DFT results

SnGeBi2Te5 (space group Cm), +2.4% [100] uniaxial strain by GGA-PBEsol (remark: doubtful: the gap is so narrow that the bands may be crossed or inverted) → theoretical band gap 0.0 eV
vacancy-ordered double perovskite Rb2SnCl6 (space group Fm-3m), -1.5% uniaxial strain along [110] by AM05 → mean electron mass 0.55 m_e
ordered Al0.25Ga0.75N (space group Pmm2) by DFT-LDA → theoretical smallest direct gap 2.022 eV; vs measured: Al0.25Ga0.75N (alloy, P63mc): band gap 3.95 eV (film, 106 nm, 300 K, spectroscopic ellipsometry)
ordered ZnGa1.5Al0.5O4 (space group R-3m), (0001) plane strained biaxially by +1.5% by MACE-MPA-0 (machine-learned potential) → energy relative to the unstrained cell 5.033 meV/atom, mean in-plane stress, positive in tension 4.983 GPa